DFT results

cotunnite-type CaH2 | HSE06 | calculated minimum direct band gap 4.87 eV
F6 Pd1 Ru1 (R-3) | r²SCAN linear response, mean field | T_N^MFA (linear response) 266 K
B8 Mn1 V1 (P2/m) | r²SCAN | calculated band gap 0.00 eV
Br1 Cs1 I1 Na1 (P4/nmm) | HSE06 | volume per atom 43.4 Å3/atom
ScZrPt2 (Fm-3m) | PBE | calculated band gap 0.00 eV
Heusler Ru2FeSi | r²SCAN | net magnetization 1.02 μB per atom
ilmenite-type LiAsO3 (R-3) | r²SCANh | calculated minimum direct band gap 5.97 eV | density 4.60 g/cm3 | energy above the lowest-energy combination of other phases -35 meV per atom [experimental value: LiAsO3 (C2/c): density 3.66 g/cm³ (single crystal, pycnometry)]
As1 La1 O6 Pd1 (P312) | r²SCAN+rVV10 | E_f -1.90 eV atom⁻¹
La1 Rh1 Sb1 (Pnma) | r²SCAN | E_f -1.10 eV atom⁻¹
O6 Re1 Ru1 (R-3) | a learned potential, which relaxed it where DFT didn't | equilibrium volume predicted by a machine-learned interatomic potential 11.71 Å3/atom | MLFF formation energy at the MLFF-optimized geometry -1.106 eV atom⁻¹ | energy above the hull after geometry optimization with a machine-learning force field alone 143 meV per atom
Ba5 Ga1 Pb1 Pd1 (Fmmm) | r²SCAN | volume per atom 40.0 Å3/atom
F13 Hf2 Tl5 (C2/m) | PBE | net magnetization 0.00 μB per atom
Ag3 F6 Ni1 (P21/c) | r²SCAN+U | volume per atom 13.4 Å3/atom
H1 Mn2 Na1 O4 (P21/m) | r²SCAN+U+rVV10 | net magnetization 0.00 μB per atom
NdCoGe (P4/nmm) | r²SCAN | volume per atom 20.1 Å3/atom [experimental value: volume 19.38 Å³/atom (diffraction)]
Co1 La1 O3 (Pnma) | a test of r²SCAN's magnetic order (no splitting calculated) | HSE06 mean altermagnetic band splitting 0.000 eV